Simulation summary

## Na₂CdS₂ [P3m1]
PET-OMAD-S (machine-learned potential) results
mean atomic volume: 21.9 Å³ per atom

## WSe2 [R3m], on the lattice of WS2
TM results
calculated Eg^dir: 1.726 eV
measured: unstrained WSe2 (2H, P63/mmc): smallest direct gap 1.78 eV (single crystal, 117 K, A exciton series limit, n = 2 to 5, thickness above 200 nm, exciton absorption series)

## Hf₂SnS₄TeSe [Cm], +1.12% shear deformation between [100] and [010]
rVV10 results
wavenumber of the lowest-lying optical phonon at the Brillouin zone centre (negative if imaginary): 37.97 1/cm

## Sc₃NiCu₂ [Cmmm], +3% biaxial strain in (001), no Poisson relaxation
DFT (r2SCAN) results
remark: doubtful: two programs disagree under PBEsol
E_strain: 19.86 meV atom⁻¹

## InGa₅P₃Sb₃ [P3m1]
MACE-MPA-0 (machine-learned potential) results
Hill shear modulus: 24.18 GPa
Young's modulus (Voigt–Reuss–Hill average): 62.65 GPa
stiffness matrix element C11: 84.82 GPa
stiffness matrix element C12: 33.97 GPa
stiffness matrix element C13: 30.82 GPa
stiffness matrix element C33: 100.1 GPa

## BaCaPdO₄ [P2/m]
hybrid DFT (HSE06) results
mean atomic volume: 16.5 Å³ per atom

## YCo₂SiSb [I4mm]
r²SCAN+SOC results
density of states within about 0.2 eV of the Fermi energy: 0.483 states/eV per atom
maximum local spin moment: 0.816 μ_B
largest absolute orbital contribution to an atom's magnetic moment: 0.033 μ_B

## alpha′-Ag₃In
DFT (PBEsol) results
mean atomic volume: 17.7 Å³ per atom
measured: volume 17.79 Å³/atom (diffraction)